cubic AlN (F-43m) by SCAN -> computed minimum direct band gap 4.885 eV; vs observed: AlN (F-43m): smallest direct gap 5.93 eV (film, spectroscopic ellipsometry)
InGaS₂Te (Imm2) by DFT-PBEsol -> average volume per atom 28.0 Å³ per atom
PdO₂ (P4₂/mnm), under 2 GPa by PW91 -> average volume per atom 11.0 Å³ per atom
CaZn₅ (P6/mmm) by DFT-PBE -> average volume per atom 17.9 Å³ per atom
HfSn3O6 (P4/mmm), at 4 GPa by HSE06@PBE -> computed minimum direct band gap 2.814 eV
Hf₂ZrTaN₄ (Cmmm) by DFT-PBEsol -> ΔEf -1.70 eV per atom
Ge₇Si (Pmm2), (100) in-plane biaxial strain of +3%, no out-of-plane cell relaxation by PET-MAD-S 1.6 (machine-learned potential) -> min. optical phonon freq. at Γ (imag. as negative) 75.50 1/cm
In₂Ga₃P₂As₃ (Imm2) by DFT-PBEsol (remark: doubtful: the gap is so narrow that the bands may be inverted) -> hole conductivity effective mass (directional harmonic mean) 0.062 m_0
stishovite (SiO2) (P42/mnm), -2.4% uniaxial strain along [110] by GW (G0W0 from LDA) -> computed Eg 8.23 eV; vs observed: unstrained SiO2 (P42/mnm): optical gap 8.75 eV (single crystal, 290 K, optical absorption threshold)
CdZn₂O₃ (P6₃mc) by DFT-PBE -> density 5.819 g/cc, mean nearest-neighbour (NN) spacing 2.026 Å, a-axis length 3.383 Å, c lattice constant 16.76 Å, mean Cd-site bond distance (CN = 4) 2.194 Å
FeCuHgAl (P4mm), under 8 GPa by PW91 -> DOS near EF (about ±0.2 eV) 0.737 states/eV per atom, average Fermi velocity 2.784 10⁵ m/s, spin polarisation in the vicinity of the Fermi level -57.62 %, largest local spin magnetic moment μ_spin 2.071 Bohr magnetons
PtPdSi₂ (Pmn2₁), +1% uniaxial strain parallel to [100] by DFT-PBEsol -> a-axis length 3.595 Å, b 5.525 Å, c lattice constant 5.941 Å, density 10.07 g/cc, mean nearest-neighbour (NN) spacing 2.422 Å, minimum first-shell coordination distance d_min of Pt 2.431 Å
RuCo2TiSi8 (P4/mmm) by SCAN -> DOS near EF (about ±0.4 eV) 0.224 states/eV per atom
Pt2Fe3 (I4/mmm) by DFT-PBEsol -> DOS near EF (about ±0.2 eV) 0.845 states/eV per atom, spin polarisation in the vicinity of the Fermi level -38.09 %, largest local spin magnetic moment μ_spin 2.814 Bohr magnetons
AgTe₃ (R3m), at the lattice parameters of InTe₃ by DFT-PBEsol -> DOS near EF (about ±0.2 eV) 0.618 states/eV per atom, average Fermi velocity 5.629 10⁵ m/s
CsCuO (I4/mmm) by DFT-r2SCAN (remark: doubtful) -> hole conductivity effective mass (directional harmonic mean) 3.726 m_0
Nb₄N₅ (I4/m), under biaxial strain of -1.5% in the (100) plane by PET-MAD-S 1.6 (machine-learned potential) -> average volume per atom 11.0 Å³ per atom; vs observed: unstrained Nb4N5 (I4/m): volume 11.28 Å³/atom (diffraction)
Ca3Ag3As2P (P3) by DFT-PBEsol -> total-energy difference E − E(ordered P-62m) -2.706 meV per atom
HfSe2 (P63/mmc) by rVV10 (remark: doubtful) -> DOS near EF (about ±0.2 eV) 0.130 states/eV per atom
AgPO₃ (Fd-3m) by DFT-PBEsol -> bulk modulus K 224 GPa
rutile-type CaBr₂, +2% axial strain along [110] at fixed cross-section by DFT-PBE -> computed minimum direct band gap 4.386 eV
BN (P63/mmc), -1% biaxial strain in the (0001) plane by PBE0@PBE -> computed Eg 5.68 eV; vs observed: unstrained BN (hexagonal, P63/mmc): band gap 6.4 eV (approximate)
In5GaN6 (P31m) by PET-OMAD-S (machine-learned potential) -> bulk modulus K 137 GPa
Na3FeO4 (Pmn21), +1.6% biaxial strain in the (001) plane by HSE03 -> computed Eg 1.76 eV
Ge3Si3N8 (P-6), +2.4% biaxial strain in the (0001) plane by PBE0@PBE -> computed Eg 4.60 eV
NbW₃S₈ (P-6m2) by GFN1-xTB (tight binding) -> min. optical phonon freq. at Γ (imag. as negative) 12.33 1/cm
TaVSe₅ (I4mm), under 2 GPa by CHGNet 0.3.0 (machine-learned potential) -> average volume per atom 36.4 Å³ per atom
matlockite-type BaFCl, under 3 GPa by r2SCAN+D4 -> average volume per atom 21.9 Å³ per atom; vs observed: BaFCl (P4/nmm) at ambient pressure: volume 23.56 Å³/atom (diffraction)
SnS₂ (I-42d) by PBE+D3 -> arithmetic mean of the Voigt and Reuss shear moduli 11.56 GPa, polycrystalline Young's modulus (Hill) 28.97 GPa, total-energy difference E − E_Fd-3m 72.80 meV per atom
WS₂, ultrathin sheet by GLLB-SC -> electron effective mass m* 0.31 m_0
HScO₂ (Pa-3), at the lattice parameters of HInO₂ by DFT-PBEsol -> computed Eg 3.80 eV
CsCl-type CuPd, (001) in-plane biaxial strain of +2%, no out-of-plane cell relaxation by SevenNet-0 (machine-learned potential) -> min. optical phonon freq. at Γ (imag. as negative) 172.4 1/cm